Calculations on AlTi3HfN3 (space group P-3m1, #164) (+1.2% uniaxial strain along [0001]) with DFT-LDA yield a lattice constant a of 2.987 Å, a lattice constant c of 23.78 Å, a density of 7.068 g/cm³, a mean distance to the nearest neighbour of 2.185 Å, a shortest distance from Ti to its first shell of neighbours of 2.050 Å and a longest distance from Ti to its first shell of neighbours of 2.123 Å.
With DFT-LDA, we obtain for NbTaLi2N4 (space group C2/m, #12) a lattice constant a of 10.04 Å, a lattice constant b of 3.053 Å, a lattice constant c of 5.287 Å, a density of 7.153 g/cm³, a mean distance to the nearest neighbour of 2.116 Å and a β of the conventional cell of 100.1 °.
Calculations on Zn2Au20EuBa5 (space group Pmm2, #25) with PBE+U yield a lattice constant a of 6.798 Å, a lattice constant b of 16.51 Å and a lattice constant c of 5.962 Å.
Calculations on VTi3Si3Ge (space group Pm, #6) with DFT (PBEsol) yield a lattice constant a of 4.290 Å, a lattice constant b of 3.532 Å, a lattice constant c of 7.482 Å, a density of 5.155 g/cm³, a mean distance to the nearest neighbour of 2.548 Å and a β of the conventional cell of 92.91 °.
Calculations on In2Sc3N5 (space group R-3m, #166) (-1.5% biaxial strain in the (0001) plane) with DFT (PBEsol) yield a lattice constant a of 3.185 Å, a lattice constant c of 39.23 Å, a density of 6.279 g/cm³, a mean distance to the nearest neighbour of 2.238 Å, a shortest distance from In to its first shell of neighbours of 2.298 Å and a longest distance from In to its first shell of neighbours of 2.299 Å.
With DFT (PBEsol), we obtain for Li3Fe3Se4 (space group Cm, #8) (-3% biaxial strain in the (001) plane) a lattice constant a of 9.595 Å, a lattice constant b of 9.139 Å, a lattice constant c of 3.934 Å, a density of 4.858 g/cm³, a mean distance to the nearest neighbour of 2.394 Å and a shortest distance from Fe to its first shell of neighbours of 2.358 Å.
With DFT (PBEsol), we obtain for anti-Ruddlesden–Popper Ca4As2O (space group I4/mmm) a lattice constant a of 4.509 Å, a lattice constant c of 15.28 Å, a density of 3.488 g/cm³, a mean distance to the nearest neighbour of 2.551 Å, a shortest distance from O to its first shell of neighbours of 2.254 Å and a longest distance from O to its first shell of neighbours of 2.254 Å. In experiments on it, a = 4.537 Å.
Calculations on Ge2TeSe (space group Pmc21) (-2.4% uniaxial strain along [100]) with rev-vdW-DF2 yield a lattice constant a of 3.983 Å, a lattice constant b of 4.534 Å, a lattice constant c of 11.50 Å, a density of 5.627 g/cm³, a mean distance to the nearest neighbour of 2.629 Å and a shortest distance from Te to its first shell of neighbours of 2.770 Å.